Computed values

When the (010) surface of Si2CGe [Cm] (6.8 Å film) is calculated with LDA, the conduction band minimum below the vacuum level is 4.89 eV.
We ran GGA-PBE on Ge substituting for P in Pt5InP [P4/mmm] (1 in 4) and found that its electronic density of states near the Fermi level (within about 0.4 eV) is 0.256 states/eV per atom.
We ran HSE06@PBE on indium oxide bromide [Pmmn, no. 59] and found that its calculated band gap Eg is 3.08 eV.
We ran PET-OMat-S (machine-learned potential) on Au substituting for Pb in cotunnite (PbCl2) [Pnma] (1 in 8) (remark: doubtful: it relaxed to a cell whose proportions differ from the given one's by over 8%) and found that its substitution energy is 3.28 eV.
When the (1 1 0) gallium(III) arsenide surface (t_film = 6.1 Å) is calculated with HSE06@PBE, the calculated band gap Eg is 0.96 eV. As measured, bulk GaAs (cubic, F-43m) has a band gap of 1.42 eV (direct).
When a slab model of the (0001) surface of AlGaO3 (approx. thickness 9 Å, Bi instead of the outermost Ga) is calculated with r²SCAN, the calculated band gap Eg is 4.10 eV.
When B31 manganese monophosphide is calculated with GGA-PBE, the average volume per atom is 11.9 Å3/atom. In the lab, MnP (Pnma) shows a volume of 12.34 Å³/atom (diffraction).
When scandium at the lanthanum position in 2H-lanthanum(II) bromide [P6_3/mmc, no. 194] (1/8 substitution) is calculated with r²SCAN+rVV10 (remark: doubtful), the electronic density of states near the Fermi level (within about 0.4 eV) is 0.842 states/eV per atom.
When a slab model of the (110) surface of metallic lithium (approx. thickness 10 Å, Na instead of the outermost Li) is calculated with GGA-PBEsol, the calculated band gap Eg is 0.00 eV.
When gold at the platinum position (6-fold site) in jacutingaite (HgPt2Se3) (dopant: Au, 12.5%) is calculated with r²SCAN, the lattice parameter along the a axis is 7.487 Å, the c is 5.361 Å, the avg. dopant–NN distance (6 neighbors) is 2.639 Å and the atomic volume change ΔΩ/Ω0 is 0.763 %.
When iron at the nickel position in nickel monoaluminide [P4/mmm, no. 123] (25% Fe-doped, under -1% (001) epitaxial strain) is calculated with GGA-PBEsol, the electronic density of states near the Fermi level (within about 0.4 eV) is 0.489 states/eV per atom, the near-EF spin polarization is 15.24 %, the total spin moment ms of the cell is 0.956 Bohr magnetons and the maximum atom-resolved spin moment is 0.907 Bohr magnetons.
When the (0 1 0) In2Cu3ScO6 surface [C2/m, no. 12] (t_film = 4.9 Å) is calculated with r²SCAN+D3(BJ)-ATM, the E_surf is 1.25 J m⁻².
When a (001) film of TiCu2 (about 9 Å thick (on the ordered crystal's own axes), with Ru for the outermost Cu) is calculated with GGA-PBEsol, the electronic density of states near the Fermi level (within about 0.2 eV) is 0.804 states/eV per atom.
We ran HSE06@PBE on an atomically thin sheet of SnPbBr4 [C2/m, no. 12] (1 ML) and found that its conduction band minimum below the vacuum level is 3.97 eV.
We ran PET-OMat-S (machine-learned potential) on AlNaK2AsP [Ima2, no. 46] and found that its Hill shear modulus is 15.13 GPa, its Hill Young's modulus EH is 36.90 GPa, its highest Γ-point phonon frequency of the simulation cell is 363.7 1/cm, its ΔH_mix relative to K2NaAlAs2 (Ibam) and K2NaAlP2 (Ibam) is 0.717 meV/atom, its isotropic Poisson ratio (VRH) is 0.219 and its longitudinal wave velocity of the polycrystalline aggregate is 4.185 km/s.
When a neutral Te-on-Pd antisite in PdTe2 [P-3m1] (27-atom cell) is calculated with GGA-PBEsol, the average outward movement of the atoms coordinating the defect site is 0.230 Å and the maximum host-atom displacement Δr_max is 0.230 Å.
We ran GGA-PBE on the (10-10) W2Ta surface [P-3m1, no. 164] (t_film = 7.9 Å) and found that its E_surf is 3.38 J m⁻².
We ran GGA-PBE on LaAl4 [I4/mmm] and found that its electronic density of states near the Fermi level (within about 0.2 eV) is 0.512 states/eV per atom.
When the (1 1 0) table salt surface (t_film = 11.9 Å) is calculated with WC (remark: doubtful: it includes the strain energy of another functional's geometry), the E_surf is 0.38 J m⁻². Experimentally, NaCl (Fm-3m) has a surface energy of 0.3 J/m² (in air, splitting).
We ran GGA-PBE on the (0 1 0) Ni2LaNaO4 surface [Amm2, no. 38] (t_film = 3.6 Å) and found that its work function φ is 2.57 eV.
We ran HSE06 on Zn3CdO4 [P3m1, no. 156] and found that its calculated largest Eg near the Fermi energy is 1.655 eV and its calculated occupied-unoccupied gap is 1.655 eV. Experimentally, Zn3CdO4 (alloy, P63mc) has a band gap of 2.46 eV (film, near-band-edge luminescence).
We ran WC on the (001) surface of Co2NiSi6 [Immm] (22.5 Å film) and found that its work function φ is 4.88 eV.
We ran SevenNet-0 (machine-learned potential) on B4N2AsP [R3m, no. 160] (remark: doubtful: it relaxed to a cell whose proportions differ from the given one's by over 8%) and found that its heat of formation is -0.19 eV atom⁻¹.
When a neutral interstitial carbon atom in rutile iridium dioxide (Ir-rich limit, 24-atom supercell) is calculated with PET-OMat-S (machine-learned potential), the ΔEf is 3.83 eV.